Simulation summary

YScSiO5 (space group C2/c) (temperature: 300) was studied in r2SCAN, where its c-axis κ_lat at room temperature from first-principles Boltzmann transport (r²SCAN) equals 4.19 W m-1 K-1.

Within r2SCAN+rVV10, a (101)-oriented K₂SnSe₃ surface (space group P1̄) is found to have an E_vac − E_VBM of 5.14 eV.

AgZnInTe₃ (space group I4̄2d) was studied in r2SCAN, where its ρ_calc equals 5.78 g/cm³, its energy above the lowest-energy combination of other phases equals 11 meV per atom and its cohesive energy per atom equals 2.69 eV/atom.

chalcopyrite BeSiAs₂ (space group I4̄2d) was studied in r2SCAN, where its enthalpy of formation equals -0.30 eV/atom.

Within r2SCAN, CuAl2-type Zr₂Ni is found to have a V/N of 18.3 Å³/atom. Experiment gives Zr2Ni (I4/mcm) a volume of 18.47 Å³/atom (diffraction).

Within r2SCAN+U, MgVO3 (space group Cmcm) (remark: without scattering by spins) is found to have a BTE-calculated LTC along the a axis at room temperature using r2SCAN+U of 14.43 W m-1 K-1, a lattice thermal conductivity along the b axis at room temperature (BTE, r2SCAN+U) of 10.63 W m-1 K-1, a lattice thermal conductivity along the c axis at room temperature (BTE, r2SCAN+U) of 13.94 W m-1 K-1, a maximum directional κL at room temperature from the r2SCAN+U phonon Boltzmann transport equation of 14.43 W m-1 K-1 and a directionally averaged isotopically pure lattice thermal conductivity κ_lat at room temperature from the Boltzmann transport equation with r²SCAN+U of 13.08 W m-1 K-1.

Within AMSET without the carriers' screening of phonons (r2SCAN's bands fitted to HSE06's, with spin-orbit coupling), CaSnF₄ (space group P4/mmm) is found to have an electron mobility at 900 K (AMSET) of 2 cm2/V·s, a peak n-type thermoelectric power factor S²σ at 900 K from AMSET of 3.0 μW/(cm K²), an n-type Seebeck coefficient S (10¹⁹ cm⁻³, 900 K, AMSET) of -415 uV/K, a maximum n-type thermoelectric figure of merit at 900 K for an assumed κL of 0.20, a μe (AMSET, 900 K, second-best axis) of 2 cm2/V·s and a polar optical phonon scattering rate of electrons in the pure crystal at 900 K of 1279.9 per ps.

Zn₂TaN₃ (space group Cmc2₁) (gap: HSE06, wavelength: 589, thickness: 500) was studied in r2SCAN with independent particles and HSE06's gap, at 589 nm, where its n at 589 nm (for ħω < direct Eg) equals 2.53 and its Δn at 589 nm (for hν < direct Eg) equals 0.080.

TlFeF₃ (space group Cmmm) was studied in r2SCAN+U, where its ρ_calc equals 7.21 g/cm³ and its energy above the lowest-energy combination of other phases equals -18 meV per atom.

Within r2SCAN, Cu₂BeGeSe₄ (space group I4̄2m) is found to have a bulk modulus B of 72 GPa.

LaIrIn2 (space group Cmcm) (gap: HSE06) was studied in Meep, on r2SCAN, where its mask's best-focus shift between two pitches equals 9.3 nm and its dense-line contrast of the mask equals 93.5 %.

La4Ni3Ir (space group Pmm2) was studied in r2SCAN, where its modulus of rigidity equals 15 GPa and its E equals 42 GPa.